DFT results

Q: What does HSE06 give for a two-dimensional crystal of Ge2MoCrTe6 (+2% in-plane uniaxial strain perpendicular to the shortest lattice vector)?
A: The net magnetic moment is 0.60 μB/atom.

Task: estimate the AM05 result for In2Ni3Sn2 in C2/m.
Answer: volume 17.6 Å³/atom

Q: What does PBEsol give for Sr2MgMoO6 in I4/m (-1.2% uniaxial strain along [100])?
A: The lowest optical phonon at the zone centre (negative if imaginary) is 31.76 cm⁻¹.

Q: What does PBE+D3(BJ) give for HfSnS3Se in Cm (-1% isotropic strain within the (001) plane)?
A: The lattice constant a is 13.08 Å, the lattice constant b is 3.628 Å, the lattice constant c is 6.460 Å, the density is 5.750 g/cm³, the mean distance to the nearest neighbour is 2.564 Å and the shortest distance from S to its first shell of neighbours is 2.525 Å.

Task: estimate the PET-OMat-S (machine-learned potential) result for ScAlN2 in P-6m2.
Answer: formation energy -1.45 eV/atom

Q: What does PBEsol give for Pb2MgSSe2 in Immm?
A: The calculated band gap is 0.57 eV.

Q: What does r2SCAN give for KCdCO3F in P-6m2?
A: The volume is 14.0 Å³/atom.
In the lab, KCdCO3F (P-6m2) shows a volume of 14.44 Å³/atom (293 K, diffraction).

Q: What does PET-OMat-S (machine-learned potential) give for Li2CuI3 in P-3m1?
A: The lowest optical phonon at the zone centre (negative if imaginary) is -28.72 cm⁻¹.